DFT results

rhombohedral bismuth iron oxide (BiFeO3) [R-3c] by WC => magnetization M 0.76 μB per atom; vs observed: BiFeO3 (perovskite): saturation moment per atom 0.01 μB (in a saturating field, 5 K, weak ferromagnetism of canted antiferromagnet, epitaxial film, SQUID magnetometry)
cubic aluminium monotelluride (AlTe) [Fm-3m], +0.75% uniaxial strain along [001] by vdW-DF-C09 => near-Fermi-level density of states (DOS, window half-width ≈ 0.2 eV) 0.452 states/eV per atom, average electron speed at the Fermi level 9.577 10⁵ m/s, E_strain 0.501 meV atom⁻¹, axial stress under uniaxial loading (tensile positive) 0.830 GPa
MnP-type palladium monosilicide, -3.6% uniaxial strain along [001] by DFT (r2SCAN) => volume per atom 14.7 Å3/atom; vs observed: unstrained PdSi (Pnma): volume 14.65 Å³/atom (diffraction)
trigonal AlB3P2As2 [P3m1], +2% biaxial strain in the (0001) plane, other dimensions held by DFT (r2SCAN) (remark: without LO-TO splitting) => highest optical phonon frequency at Γ 737 cm-1